{"formula": "tetragonal KHF2", "case": "+1.5% strain applied along the [100] axis", "xc": "GW (G0W0 from PBE)", "computed direct gap Eg,dir [eV]": 10.97}
{"formula": "perovskite KZnF3", "case": "+2% strain applied along the [001] axis", "xc": "PBE+D3", "computed direct gap Eg,dir [eV]": 5.128}
{"formula": "cubic Bi", "sg": "Im-3m", "experiment": "Bi (R-3m): volume = 35.38 Å³/atom (diffraction)", "xc": "r2SCAN", "average volume per atom [Å³ per atom]": 31.3}
{"formula": "orthorhombic ordered InTe0.5S0.5", "sg": "Ima2", "case": "+2% strain applied along the [100] axis", "xc": "MACE-MPA-0 (machine-learned potential)", "remark": "doubtful: it relaxed to a cell whose proportions differ from the given one's by over 8%", "E_strained − E_unstrained [meV/atom]": 1.847, "uniaxial stress (+ tensile, − compressive) [GPa]": 0.920}
{"formula": "Al2Ga2SiO8", "sg": "C2/m", "xc": "PBEsol", "⟨d⟩ from the Al site to its 6 NNs [Å]": 1.917}
{"formula": "KLaSn2O6", "sg": "P4/mmm", "xc": "PBEsol", "cell length a [Å]": 4.048, "unit cell dimension c [Å]": 8.176, "volumetric mass density [g cm⁻³]": 6.340, "mean NN distance [Å]": 2.185}
{"formula": "rhombohedral Ca2SrP2O8", "sg": "R-3m", "case": "+2.4% strain applied along the [0001] axis", "xc": "r2SCAN", "remark": "doubtful", "mh* (harmonic average over directions) [mₑ]": 2.007}
{"formula": "marcasite-type CoAs2", "xc": "PBE", "average DOS within approximately ±0.2 eV of the Fermi level [states/eV per atom]": 0.339}